According to GFN1-xTB (tight binding), AlB3N4 (Amm2) (under 0.5 GPa pressure) (remark: doubtful: it relaxed to a cell whose proportions differ from the given one's by over 8%) has a directionally averaged hole effective mass (harmonic mean) of 1.435 m₀. According to PBEsol, stannite Ag2S4SnZn (biaxial ε∥ = -1.5%, (110) plane) (remark: doubtful: the gap is so narrow that the bands may be crossed or inverted) has a computed Eg of 0.12 eV. According to LDA, rutile GeO2 (+4.5% [110]/[001] shear strain) has a conduction-band effective mass of 0.26 m₀. At the LDA level, ordered Cd0.75Zn0.25Se (Pm) shows an E_form of -0.55 eV per atom. According to PBEsol, InAlPAs (Pmm2) (-3% biaxial strain in the (001) plane) has a distance from phosphorus to the furthest atom in its first coordination sphere of 2.523 Å and an out-of-plane strain normal to (001) of 3.164 %. At the vdW-DF level, a free-standing 2D crystal of ordered W0.5Mo0.5S2 (uniaxial strain εyy = +3%, y in-plane and ⊥ shortest lattice vector) shows an E_vac − E_CBM of 4.54 eV. According to PBEsol, Pt2NiCu3 (Cm) (-3% biaxial strain in the (001) plane, other dimensions held) has an average nearest-neighbor distance of 2.468 Å, a minimum first-shell coordination distance d_min of Ni of 2.439 Å and a distance from nickel to the furthest atom in its first coordination sphere of 2.817 Å. According to PBEsol, Ge2NiPt (Pmn2_1) (uniaxially strained by -2% along [010]) has a distance from platinum to the furthest atom in its first coordination sphere of 2.913 Å and a strain averaged over the two transverse directions of 0.856 %. According to MACE-MPA-0+D3(BJ) (machine-learned potential), Cd4Se4TeZn (R3m) (uniaxially strained by -2% along [0001]) has an elastic strain energy of 1.994 meV atom⁻¹ and a uniaxial normal stress (compression negative) of -1.086 GPa. According to CHGNet 0.3.0 (machine-learned potential), B2 CsI (under 4 GPa pressure) has an average volume per atom of 41.0 Å3/atom. Measurements on CsI (Pm-3m) at ambient pressure find a volume of 47.62 Å³/atom (diffraction). At the PBE level, ordered Zr0.25Hf0.75O2 (Cmmm) shows a directionally averaged hole effective mass (harmonic mean) of 2.081 m₀. According to LAK, SnHfGe2 (P-4m2) has an average volume per atom of 30.7 Å3/atom. At the WC level, CaAl2ZrO6 (R32) (at 3 GPa) shows a computed Eg of 3.74 eV. At the PET-OMAD-S (machine-learned potential) level, Bi2GeSe2Te2 (Pmm2) shows a frequency of the lowest Γ-point optical mode (negative values denote imaginary frequencies) of -111.3 1/cm. At the r²SCAN level, AuIn4 (Ccce) (remark: doubtful) shows an average volume per atom of 24.9 Å3/atom. At the WC level, a free-standing 2D crystal of GeSe (+0.8% uniaxial strain along the shortest lattice vector) shows an E_vac − E_CBM of 3.48 eV. According to HSE06@PBE, Ca2HfO6Zr (P4/mmm) (using the Sr2HfZrO6 cell parameters) has a computed direct band gap of 5.716 eV. According to WC, a free-standing 2D crystal of Bi2PbTe4 has an E_vac − E_CBM of 4.49 eV. At the PW91 level, ordered Hf0.75Zr0.25N (Cmmm) (under 3 GPa pressure) shows a computed Eg of 0.00 eV. At the PBEsol level, L12 Pt3Zn (Pm-3m) shows an E_form of -0.32 eV per atom. At the LDA level, AlN (F-43m) shows a computed Eg of 3.23 eV. When it is measured, the band gap is 5.34 eV (zinc blende, indirect). At the PBEsol level, fcc Pt (under 3 GPa pressure) shows an average volume per atom of 14.9 Å3/atom. In experiments on Pt (Fm-3m) at ambient pressure, the volume is 15.09 Å³/atom (diffraction). According to PBEsol, AlAs2B (I2_12_12_1) (uniaxially strained by -2% along [001]) has a conduction-band effective mass of 0.34 m₀. According to HSE06, Li2MoO6Ti (Pmm2) has a computed direct band gap of 3.027 eV.